SevenNet-l3i5 (machine-learned potential) predicts that AgAlTe2 (R-3m, no. 166) (remark: without LO-TO splitting) has a highest phonon wavenumber at q = 0 (without LO–TO splitting) of 230 cm⁻¹.
DFT-PBE predicts that rhombohedral AlF3 (remark: without LO-TO splitting) has a highest phonon wavenumber at q = 0 (without LO–TO splitting) of 685 cm⁻¹.
PET-MAD-S 1.6 (machine-learned potential) predicts that Ge2Bi2Se5 (Cm, no. 8) (remark: without LO-TO splitting) has a highest phonon wavenumber at q = 0 (without LO–TO splitting) of 194 cm⁻¹.
SevenNet-0 (machine-learned potential) gives Sn2ZrGeO8 (Pmm2, no. 25) (remark: without LO-TO splitting) a highest phonon wavenumber at q = 0 (without LO–TO splitting) of 712 cm⁻¹.
SevenNet-l3i5 (machine-learned potential) predicts that Y6InGaN8 (C2/m, no. 12) (remark: without LO-TO splitting) has a highest phonon wavenumber at q = 0 (without LO–TO splitting) of 575 cm⁻¹.
SevenNet-l3i5 (machine-learned potential) gives InGaNAs (P3m1, no. 156) (remark: without LO-TO splitting) a highest phonon wavenumber at q = 0 (without LO–TO splitting) of 399 cm⁻¹.
DFT-PBE gives D03 Fe3Ga (remark: without LO-TO splitting) a highest phonon wavenumber at q = 0 (without LO–TO splitting) of 274 cm⁻¹.
PET-OMat-S (machine-learned potential) gives Ag3AuCl4 (P-43m, no. 215) (remark: without LO-TO splitting) a highest phonon wavenumber at q = 0 (without LO–TO splitting) of 194 cm⁻¹.
PET-MAD-S 1.6 (machine-learned potential) predicts that Ag3SBr (R3, no. 146) (lattice fixed to that of Ag3SI) (remark: without LO-TO splitting) has a highest phonon wavenumber at q = 0 (without LO–TO splitting) of 260 cm⁻¹.
DFT-PBEsol predicts that ordered Na2S0.5Se0.5 (P4/mmm, no. 123) (remark: without LO-TO splitting) has a highest phonon wavenumber at q = 0 (without LO–TO splitting) of 239 cm⁻¹.
DFT-r2SCAN gives quartz (SiO2) (P3_221, no. 154) (remark: without LO-TO splitting) a highest phonon wavenumber at q = 0 (without LO–TO splitting) of 1164 cm⁻¹. As measured, it has a highest zone-centre phonon of 1157 cm⁻¹ (1.5 K, infrared reflectivity fit).
CHGNet 0.3.0 (machine-learned potential) predicts that NbWO5 (Amm2, no. 38) (remark: without LO-TO splitting) has a highest phonon wavenumber at q = 0 (without LO–TO splitting) of 695 cm⁻¹.